Crystal; Symmetry; measured; Functional; Result
F7 Gd2 Rb1; Cmcm, orthorhombic; -; PBE; "theoretical density 5.48 g cm⁻³; energy above the convex hull of competing phases 39 meV atom⁻¹; cohesive energy (E_coh) 5.41 eV atom⁻¹"
C2 Rh1 Ti3; P6_3/mmc, hexagonal; -; r²SCAN; net spin moment 0.00 μB per atom
Ga1 Nb6 Zr3; P4mm, tetragonal; -; PBE; ΔEf -0.09 eV atom⁻¹
Ca2NiOsO6; P21/c; -; r²SCAN; "theoretical density 6.27 g cm⁻³; energy above the convex hull of competing phases -32 meV atom⁻¹; cohesive energy (E_coh) 5.49 eV atom⁻¹; total density of states (TDOS) at EF 0.20 per eV per atom"
beta-BaCu2S2; -; -; r²SCAN; r2SCAN high-frequency relative permittivity 8.18
NbMnBe; P-62m; -; r²SCAN; "site magnetic moment (max.) 2.66 μ_B; magnetic polarization J 0.53 T; magnitude of the spin polarisation P at the Fermi energy 46 %; energy gain of the FM state over the most stable alternative spin configuration 145 meV per magnetic atom"
Mg1 Se2 Zn1; I-42d, tetragonal; -; r2SCAN with spin-orbit coupling; ΔE_valley (VBM, r2SCAN) 0.000 meV
Cr2UO6; P-31m; -; r2SCAN+U; bulk modulus B 219 GPa
Ni3 O6 Te1; R3, rhombohedral; -; r2SCANh; net spin moment 0.00 μB per atom
La1 Rb1 S2; R-3m, rhombohedral; volume 30.54 Å³/atom (293 K, diffraction); HSEsol; V/N 36.2 Å³ per atom
Ba3TiTc2O9; P63/mmc; -; r²SCAN; "theoretical density 6.60 g cm⁻³; energy above the convex hull of competing phases 1 meV atom⁻¹; cohesive energy (E_coh) 6.00 eV atom⁻¹"
Nb1 Ni1 Pt1; Imm2, orthorhombic; -; r²SCAN; "shear elastic modulus 78.7 GPa; E-modulus 213 GPa"